A (10-10) surface slab of iron monosilicide (~7 Å thick, outermost Si replaced by Pb) was studied in vdW-DF-cx, where its electronic density of states near the Fermi level (within about 0.2 eV) equals 1.038 states/eV per atom, its spin polarization near the Fermi level equals -33.63 % and its maximum spin magnetic moment on a single atom equals 1.753 Bohr magnetons.
The (110) surface of ordered Zn0.5Cd0.5O [P4/mmm] (film 6.8 angstroms in thickness) was studied in LDA+U, where its calculated band gap Eg equals 0.00 eV.
Within HSE06, the (001) surface of gamma-SnF2 [P41212] (12.4 Å film) is found to have a calculated band gap Eg of 4.37 eV.
Within r²SCAN, Mg-site Y (YMg) (site 2 of 2) in Zn5Mg2O7 [R3m] (1/6 substitution) is found to have a substitutional energy of -0.18 eV.
A neutral Cu vacancy (VCu) (site 1 of 3) in Cu10HfSr [P6/mmm] (36-atom supercell) was studied in r²SCAN, where its mean radial displacement of the defect's first coordination shell (positive outward) equals -0.111 Å and its largest displacement of a host atom equals 0.127 Å.
zinc-blende boron monophosphide [F-43m] was studied in r²SCAN, where its volume per atom equals 11.7 Å3/atom. When it is measured, the volume is 11.77 Å³/atom (diffraction).
Within r2SCAN+rVV10, ordered Sn0.25Si0.25Ge0.5 [P3m1] is found to have an electronic density of states near the Fermi level (within about 0.4 eV) of 0.077 states/eV per atom.
Within PBEsol, a neutral C interstitial in HfNi5 [F-43m] (24-atom cell) is found to have an electronic density of states near the Fermi level (within about 0.4 eV) of 0.940 states/eV per atom.
Within WC, the (001) surface of rock-salt baria (film 8.2 angstroms in thickness) (remark: doubtful: it includes the strain energy of another functional's geometry) is found to have an E_surf of 0.41 J m-2.
LaBi2Pb [P4/mmm] was studied in LDA, where its ΔHf equals -0.57 eV per atom.
Within LDA, a neutral Sb vacancy (VSb) in BiSbSeTe2 [P-1] (30-atom supercell) is found to have a calculated largest gap near EF of 0.522 eV and a calculated occupied-unoccupied gap of 0.000 eV.
Within SevenNet-0 (machine-learned potential), NiCoTiSi6 [I4mm] is found to have a bulk modulus K of 155 GPa.
The (100) surface of Al2Ga3P2As3 [Imm2] (film 4.0 angstroms in thickness) was studied in PET-OMat-S (machine-learned potential), where its E_surf equals 0.54 J m-2.
ordered MoS1.5Se0.5 [Pm] was studied in r2SCAN+D3(BJ), where its calculated band gap Eg equals 0.96 eV. In the lab, MoS1.5Se0.5 (alloy, P63/mmc) shows an optical gap of 1.79 eV (1 layer, photoluminescence).
Within WC, the (010) surface of titanium monosilicide [Cmmm] (film 14.6 angstroms in thickness) (remark: doubtful: it includes the strain energy of another functional's geometry) is found to have an E_surf of 1.38 J m-2.
Within SevenNet-l3i5+D3(BJ) (machine-learned potential), the (100) surface of NbCuCs2Se4 [Fddd] (film 7.2 angstroms in thickness) is found to have an E_surf of 0.78 J m-2.
Within PW91, a neutral Li interstitial (Li_i) in zinc monoxide [F-43m] (zinc-rich, 32 atoms/cell) (remark: doubtful: it includes the strain energy of another functional's geometry) is found to have a defect formation enthalpy ΔHf of -0.52 eV.
Within WC, Sn8PdCu [C222] (remark: doubtful: it includes the strain energy of another functional's geometry) is found to have a CuSn4–PdSn4 mixing energy (Ccce endmembers as reference) of -2.554 meV per atom.
titanium(II) selenide [Pnma] was studied in PBEsol, where its electronic density of states near the Fermi level (within about 0.2 eV) equals 0.541 states/eV per atom.
Within PBE, In2SiGeO7 [Imma] (remark: doubtful: the cell and its end members may not have kept one structure) is found to have an In2Ge2O7–In2Si2O7 mixing energy (Fd-3m endmembers as reference) of -2.360 meV per atom.
Within PBEsol, a neutral Ge vacancy (VGe) in WGeSi [P4/nmm] (vs. pure elements, 24 atoms/cell) is found to have a defect formation enthalpy ΔHf of 1.69 eV.
The (110) surface of Al2CoRu [P4/mmm] (film 6.2 angstroms in thickness) was studied in PBE, where its electronic density of states near the Fermi level (within about 0.2 eV) equals 1.066 states/eV per atom.
SnPb2S2Se [P3m1] was studied in HSEsol, where its calculated band gap Eg equals 0.52 eV.
Within PBEsol, a neutral Si vacancy (VSi) (site 2 of 4) in TaTiSi4 [Amm2] (vs. pure elements, 30 atoms/cell) is found to have a defect formation enthalpy ΔHf of -0.22 eV.
Within rVV10, a neutral Cr vacancy (VCr) in chromium thiobromide [Pmmn] (36-atom supercell) is found to have a calculated occupied-unoccupied gap of 0.037 eV.
tetragonal SrHfO3 [I4/mcm] was studied in PBE, where its Γ-point frequency of the computational cell's topmost phonon branch equals 802.9 cm⁻¹.
Within PBEsol, the (010) surface of ScVGe2Si2 [Amm2] (5.4 Å film) is found to have an E_surf of 1.72 J m-2.
As-site Sb (SbAs) (9-fold site) in NiMnCu2As2 [P21/m] (doped with 25% antimony) was studied in PBE, where its electronic density of states near the Fermi level (within about 0.4 eV) equals 0.526 states/eV per atom, its spin polarization near the Fermi level equals -7.50 %, its total spin moment per cell equals 6.885 Bohr magnetons and its maximum spin magnetic moment on a single atom equals 3.454 Bohr magnetons.
A neutral S vacancy (site 3 of 5) in Cd3Be3S5Se [P3m1] (36-atom cell) was studied in HSE06 (remark: doubtful), where its calculated largest gap near EF equals 1.099 eV.
A neutral N vacancy in CuAu-ordered GaAlN2 [P-4m2] (32-atom cell) was studied in PBEsol, where its total spin moment per cell equals 0.925 Bohr magnetons and its maximum spin magnetic moment on a single atom equals 0.129 Bohr magnetons.
Within PBE, the (010) surface of VSi [Amm2] (film 10.5 angstroms in thickness) is found to have an electronic density of states near the Fermi level (within about 0.2 eV) of 0.692 states/eV per atom.
Within PBE, Si-site Ga (GaSi) (next to 4 Ir and 6 Si) in Ir2CoSi6 [P-3m1] (1/24 substitution) is found to have an electronic density of states near the Fermi level (within about 0.4 eV) of 0.363 states/eV per atom.